Calculated properties

Task: estimate the SevenNet-l3i5 (machine-learned potential) result for PtAl3 [P63/mmc].
Answer: average volume per atom 16.1 Å³ per atom

Q: What does r2SCAN give for Ba2Al2O5 [P4/mmm]?
A: The CBM effective mass is 0.68 mₑ.

As measured, C8H6BrN3O2 (P-1) has a volume of 11.27 Å³/atom (298 K, diffraction).
Q: What does rVV10 give for C8H6BrN3O2 [P-1]?
A: The average volume per atom is 10.6 Å³ per atom.

Task: estimate the r2SCAN+SOC result for Pt7Al [Fm-3m] (+3% uniaxial strain along [111]).
Answer: average volume per atom 15.2 Å³ per atom